Simulation summary

Within DFT-PBE, a Si(Ge) center in germanium (Ge) in #164 (doped at 1 in 36, biaxially strained by -2% in the (0001) plane) is found to have a calculated HOMO-LUMO energy gap ΔEHL of 0.000 eV.
gallium arsenide (GaAs) was studied in PBE+D3, where its bulk elastic modulus equals 68 GPa. When GaAs (F-43m) is measured, the bulk modulus is 74.8 GPa (zincblende).
SnZrN2Cl2 in #12 was studied in LAK (remark: doubtful: it includes the strain energy of another functional's geometry), where its enthalpy of formation equals -1.21 eV per atom.
rock-salt barium telluride(110) surface in #225 (film 17.5 angstroms in thickness) was studied in DFT-PBE, where its electron affinity (EA) equals 2.63 eV. Experimentally, BaTe (cubic, Fm-3m) has an electron affinity of 1.43 eV (298 K).
Within DFT (LDA), Ti2VCN2 in P-3m1 (remark: doubtful) is found to have a mean density of states in a window of roughly ±0.2 eV centred on EF of 0.473 states/eV per atom.
Mg substituting for Si (site 4 of 4) in GeSi4 in R-3m (4.17% Mg) was studied in r2SCANh, where its calculated largest gap near EF equals 0.267 eV and its calculated HOMO-LUMO energy gap ΔEHL equals 0.000 eV. Experiment gives Si0.8Ge0.2 (alloy, amorphous) an optical gap of 1.62 eV (film, hydrogenated (a-Si1-xGex:H), glow discharge).
Within DFT-PBEsol, chalcopyrite CuGaSe2 in I-42d is found to have an enthalpy of formation of -0.46 eV per atom. Measurements on CuGaSe2 (I-42d) find a formation enthalpy of -316.6 kJ/mol, or -0.8203 eV/atom.
Bi substituting for Sn in a sheet of SnSe2 (25% Bi) was studied in BLYP, where its vacuum work function equals 5.69 eV.
The (010) surface of AgAlO2 in Pna21 (3.4 Å film) was studied in HSE06@PBE, where its calculated Eg equals 3.00 eV. In the lab, bulk AgAlO2 (orthorhombic β, Pna21) shows a band gap of 2.95 eV.
Within DFT-PBE, Sn2CuNi3(11-20) surface in #187 (film 4.3 angstroms in thickness) is found to have a surface energy γ of 0.78 J m⁻².
Within revTPSS, the (010) surface of Pb5S4Se in Immm (8.9 Å film) (remark: doubtful: it includes the strain energy of another functional's geometry) is found to have a surface energy γ of 0.25 J m⁻².
Within DFT-PBE, α-gallium oxide(0001) surface in #167 (film 6.8 angstroms in thickness) is found to have an ionization potential (IP) of 7.07 eV.
Within PBE+D3(BJ), a Se(S)⁰ center in ordered InSe0.5S0.5 in #160 (28-atom supercell) is found to have an average outward relaxation of the first-neighbor shell around the defect of 0.040 Å and a maximum host-atom displacement Δr_max of 0.044 Å.
Within DFT-PBEsol, monoclinic zirconia(001) surface (film 5.2 angstroms in thickness) is found to have a surface energy γ of 1.32 J m⁻². Experimentally, ZrO2 (monoclinic, P21/c) has a mean surface energy of 2.9 J/m² (surface enthalpy, hydrated surface, averaged over facets, calorimetry on nanoparticles).
Within DFT-PBE, a Si(In) center in corundum-type indium oxide in #167 (1 out of 12) is found to have an a-axis lattice constant of 5.519 Å, a unit-cell parameter c of 14.67 Å, a doped-site bond distance d_avg, averaged over the 6 nearest neighbours of 1.884 Å and a change in cell volume per atom of -2.616 %.
Within HSE06@PBE, matlockite (PbFCl) in P4/nmm is found to have a calculated direct gap Eg,dir of 4.526 eV. As measured, it has an optical gap of 4.59 eV (single crystal, transmission edge).
Within DFT-PBEsol, a (110)-oriented surface of lanthanum monoxide (LaO) in #225 (film 3.6 angstroms in thickness) is found to have a surface energy γ of 1.35 J m⁻².
CoFe2Mn in #99 was studied in DFT-PBE, where its lowest optical-branch frequency at the BZ center (negative for an imaginary mode) equals 192.1 cm-1.
δ-tungsten mononitride(11-20) surface (film 8.6 angstroms in thickness) was studied in DFT-PBE, where its average distance from each atom to its closest neighbor equals 2.141 Å, its film thickness (nucleus to nucleus) equals 7.045 Å and its shortest interatomic contact equals 2.101 Å.
A V(C)⁰ center (site 2 of 5) in ordered Sn0.2Si0.8C in #160 (40-atom supercell) was studied in DFT-PBEsol, where its average outward relaxation of the first-neighbor shell around the defect equals -0.058 Å and its maximum host-atom displacement Δr_max equals 0.120 Å.
B1 magnesium selenide was studied in PET-MAD-S 1.6 (machine-learned potential), where its enthalpy of formation equals -1.47 eV per atom. Experiment gives it a formation enthalpy of -272 kJ/mol (NaCl type (B1), 298 K).
Within HSE06@PBE, a sheet of Ge2PBr in #31 (N = 2 layers) is found to have an electron affinity (EA) of 4.10 eV.
rock-salt scandium nitride(001) surface (film 11.2 angstroms in thickness) was studied in DFT (r2SCAN), where its electron affinity (EA) equals 3.29 eV.
ordered ScIn0.5Ga0.5O3 in #146 was studied in DFT-PBE, where its electron effective mass m* equals 0.43 m_0.